DFT results

r2SCANh run on monoclinic KHI2 in C2/m, No. 12 finished: calculated minimum vertical gap between the valence and conduction bands = 4.55 eV, calculated band gap with SOC = 4.23 eV, theoretical density = 2.98 g/cc, signed distance to the hull of all other phases (positive above) = 42 meV atom⁻¹
hybrid DFT (HSE06) run on rhombohedral ZnGaBO4 in R3, No. 146 finished: calculated minimum vertical gap between the valence and conduction bands = 5.06 eV
hybrid DFT (HSE06) run on orthorhombic NO2F in Cmcm, No. 63 finished: calculated minimum vertical gap between the valence and conduction bands = 6.71 eV
DFT (r2SCAN) run on trigonal BeZrN2 in P3m1, No. 156 finished: calculated minimum vertical gap between the valence and conduction bands = 2.87 eV
hybrid DFT (HSE06) run on monoclinic Ag2In2Te3Se in C2, No. 5 finished: calculated minimum vertical gap between the valence and conduction bands = 0.95 eV, calculated band gap with SOC = 0.76 eV
hybrid DFT (HSE06) run on monoclinic AgCuO3 in Cc, No. 9 finished: calculated minimum vertical gap between the valence and conduction bands = 1.88 eV, theoretical density = 6.40 g/cc, signed distance to the hull of all other phases (positive above) = 322 meV atom⁻¹
DFT (r2SCAN) run on orthorhombic Sr2ScIn2GaO8 in Pmc21, No. 26, non-spin-polarized finished: calculated minimum vertical gap between the valence and conduction bands = 3.34 eV
hybrid DFT (HSE06) run on InSbSe3 in Pnma finished: calculated minimum vertical gap between the valence and conduction bands = 1.79 eV, calculated band gap with SOC = 1.55 eV; vs lab value: band gap = 0.92 eV (optical measurement)
hybrid DFT (HSE06) run on monoclinic Al(SeO4)F in C2/c, No. 15 finished: calculated minimum vertical gap between the valence and conduction bands = 5.89 eV, theoretical density = 3.70 g/cc, signed distance to the hull of all other phases (positive above) = -1 meV atom⁻¹
hybrid DFT (HSE06) run on kesterite-type Cu2ZnGeS4 finished: calculated minimum vertical gap between the valence and conduction bands = 1.91 eV, calculated band gap with SOC = 1.91 eV; vs lab value: band gap = 2.11 eV (10 K, optical transmission), band gap = 2.25 eV (single crystal, spectroscopic ellipsometry at room temperature)
hybrid DFT (HSE06) run on orthorhombic ScZr2N3F2 in Cmcm, No. 63 finished: calculated minimum vertical gap between the valence and conduction bands = 2.68 eV
hybrid DFT (HSE06) run on Sc2Al4WO12 in R-3 finished: calculated minimum vertical gap between the valence and conduction bands = 4.61 eV, calculated band gap with SOC = 4.32 eV
hybrid DFT (HSE06) run on cubic CsGe in P-43n, No. 218 finished: calculated minimum vertical gap between the valence and conduction bands = 1.95 eV, calculated band gap with SOC = 1.94 eV
hybrid DFT (HSE06) run on Sr4Dy2NiGa2O11 in C2/m (remark: 4f levels left out) finished: calculated minimum vertical gap between the valence and conduction bands = 4.32 eV
hybrid DFT (HSE06) run on monoclinic ZrWRe2N6 in C2, No. 5 finished: calculated minimum vertical gap between the valence and conduction bands = 0.46 eV
hybrid DFT (HSE06) run on orthorhombic MgAlSbTe in Pna21, No. 33 finished: calculated minimum vertical gap between the valence and conduction bands = 2.40 eV, theoretical density = 3.94 g/cc, signed distance to the hull of all other phases (positive above) = 113 meV atom⁻¹
hybrid DFT (HSE06) run on rhombohedral Pb4AsP3 in R-3, No. 148 finished: calculated minimum vertical gap between the valence and conduction bands = 1.42 eV
DFT (r2SCAN) run on monoclinic Cs2HgCd2Te3S in C2, No. 5, non-spin-polarized finished: calculated minimum vertical gap between the valence and conduction bands = 1.83 eV
hybrid DFT (HSE06) run on InGa2S3 in Pnnm finished: calculated minimum vertical gap between the valence and conduction bands = 2.41 eV
hybrid DFT (HSE06) run on CuHg2AlTe4 in I-42m finished: calculated minimum vertical gap between the valence and conduction bands = 0.96 eV, theoretical density = 6.65 g/cc, signed distance to the hull of all other phases (positive above) = 10 meV atom⁻¹
r2SCAN+rVV10 run on monoclinic CsLiBe2I3BrCl2 in C2, No. 5 finished: calculated minimum vertical gap between the valence and conduction bands = 4.83 eV
r2SCAN+U run on monoclinic WO2 finished: calculated minimum vertical gap between the valence and conduction bands = 1.04 eV
hybrid DFT (HSE06) run on benitoite-type BaSi4O9 finished: calculated minimum vertical gap between the valence and conduction bands = 6.40 eV, theoretical density = 3.80 g/cc, signed distance to the hull of all other phases (positive above) = 25 meV atom⁻¹
PBE0 run on SrCl2F4 in Fddd finished: calculated minimum vertical gap between the valence and conduction bands = 5.51 eV, calculated band gap with SOC = 5.38 eV, theoretical density = 3.12 g/cc, signed distance to the hull of all other phases (positive above) = 97 meV atom⁻¹